Within HSE06, ordered CdMn2Se0.75S2.25 (No. 115) is found to have a calculated electronic band gap of 2.1 eV.
In experiments on BeSiN2 (Pna21), the volume is 8.36 Å³/atom (diffraction). Within HSE06, wurtzite-derived beryllium silicon nitride is found to have an atomic volume of 8 Å³ per atom.
Within r²SCAN, Reuss's bound at 300 K, Ni3Sb (Pmmn) is found to have a r2SCAN Reuss-averaged bulk modulus at 300 K of 174.7 GPa.
Cu4AgBe3 (No. 123) was studied in a learned potential, harmonic, on a structure that the potential relaxed and DFT didn't, where its lowest zone-center optical phonon frequency (MLIP, imaginary shown as negative) equals 86 cm-1, its maximum phonon frequency at Γ from a machine-learned interatomic potential (no NAC) equals 446 cm-1, its MLIP-predicted frequency of the softest cell-doubling mode (negative for an unstable mode) equals 49 cm-1, its frequency of the most unstable phonon mode with a machine-learned interatomic potential (negative, or 0 if all modes are stable) equals 0 cm-1, its maximum phonon frequency (machine-learning potential) equals 456 cm-1 and its average vibrational frequency calculated with a machine-learned force field equals 249 cm-1.
Sr5Bi3O12 (No. 2) was studied in r2SCAN, where its E_f equals -2.1 eV/atom.
Within r2SCAN, Co4Sn3Ge3Te6 (R-3) is found to have a G-modulus of 59 GPa and an E-modulus of 143 GPa.
Within r2SCAN, Ti7MnFe16Si8 (R3m) is found to have an E_f of -0.5 eV/atom.
Within r²SCANh, Zn3Te2S (No. 4) is found to have an electronic part of the relative permittivity (εel) of 6.67, a lowest zone-centre optical mode frequency of 42 cm-1 and a max. Gamma-point phonon frequency (incl. LO/TO splitting) of 314 cm-1.
LaO(O2) (Cmcm) was studied in r²SCAN+rVV10, where its atomic volume equals 13 Å³ per atom.
Ta3Mo4Sb (R3) was studied in r2SCAN, where its magnetization M equals 0.0 μ_B/atom.
Within strained cells' stresses (r²SCAN+rVV10), Ag3Au3Ta2Te8 (No. 160) (temperature: 300, bands: hse06, carriers: holes, doping: 19) is found to have a longitudinal elastic constant supplied to AMSET of 45 GPa.
Experimentally, CaTiO3 (perovskite, Pnma) has a refractive index of 2.34 (natural mineral). Experimentally, CaTiO3 (perovskite, orthorhombic, Pnma) has a size of the birefringence of 0.002 (single crystal, at 589 nm). Within r²SCANh, of the electrons alone, at long wavelengths, calcium titanium oxide (No. 57) is found to have an index of refraction (n) of 2.239 and a n_max − n_min of 0.042.